Formula, Space group, System, experiment, Theory, Remark, Calculated band gap [eV]
CuAu-ordered Ga2PAs, P-4m2, -, "Ga2PAs (alloy, F-43m): band gap 2.0 eV (300 K)", DFT-LDA, -, 1.05
AgI, F-43m, -3% biaxial strain in the (001) plane, "unstrained AgI (zincblende, F-43m): band gap 2.8 eV", GW (G0W0@PBE), -, 2.27
SrRuO3, Pnma, +1.5% shear strain between [010] and [001], "unstrained SrRuO3 (Pnma): band gap 0 eV (a metal, no gap)", DFT (PBE), -, 0.00
tetragonal FePt2Ni9, #123, uniaxially strained by +1% along [001], -, DFT-LDA, -, 0.00
tetragonal BaLi2SnSe4, #121, -, band gap 2.18 eV (powder), PW91, -, 1.59
cuprous bromide-IV, #129, "(001) biaxial strain, ε∥ = +2.25%, ε⊥ = 0", unstrained CuBr (F-43m): band gap 3.07 eV (1.6 K), PBE+D3(BJ), "doubtful: a control may not isolate what it is meant to, or may not be quite as described", 0.87
molybdenum diselenide, -, "ultrathin sheet, ΔL/L0 = +2.4% along the in-plane direction orthogonal to a shortest lattice vector, other dimensions clamped", -, DFT (PBE), -, 1.34
orthorhombic HfPdSi, #62, -, -, rSCAN, -, 0.00
tetragonal CsMnBi, #129, in the unit cell of RbMnBi, -, LAK, -, 0.79
PdSe2O5, C2/c, +6.75% shear strain between [001] and [010], -, HSE06@PBE, -, 2.45
Zr2SSe3, -, "sheet, on the lattice of Mo2SSe3", -, GFN1-xTB (tight binding), -, 0.34
tetragonal Pb4C3Ge, #115, at 2 GPa, -, DFT (PBE), -, 0.00
rhombohedral KInS2, #166, in the unit cell of AgInS2, -, DFT (PBE), -, 2.47
monoclinic Ti2ZrMoC4, #12, -1.5% (001) biaxial strain, -, DFT (PBE), -, 0.00
cubic calcium titanium oxide, #221, -, CaTiO3 (Pnma): band gap 3.4 eV (single crystal), HSEsol, -, 3.28
Al, Fm-3m, -2% uniaxial strain along [111], "unstrained Al (Fm-3m): band gap 0 eV (a metal, no gap)", DFT (PBEsol), -, 0.00
monoclinic CSi2N4, #11, uniaxially strained by -1% along [010], -, GFN1-xTB (tight binding), -, 3.81
trigonal ordered AlSe0.75S0.25, #156, -, -, GW (G0W0@PBE), -, 2.12
tetragonal rhenium nitride tetrachloride, #79, uniaxially strained by +1.6% along [001], -, DFT-LDA, -, 0.88
hexagonal Pd6GeSi2, #174, at 9 GPa, -, DFT (PBEsol), -, 0.00
TaSi3C2Ge2, Pm, "+1.6% uniaxial strain along [100], other dimensions held", -, DFT (PBE), -, 0.00
MgZn3S2Se2, P3m1, "-2.25% uniaxial strain along [0001], other dimensions held", -, WC, -, 1.41
monoclinic ordered MoS1.75Se0.25, #6, uniaxially strained by +2.25% along [010], -, HSE06@PBE, -, 1.21
cubic PbZrO3, Pm-3m, -, -, r2SCAN meta-GGA, -, 2.85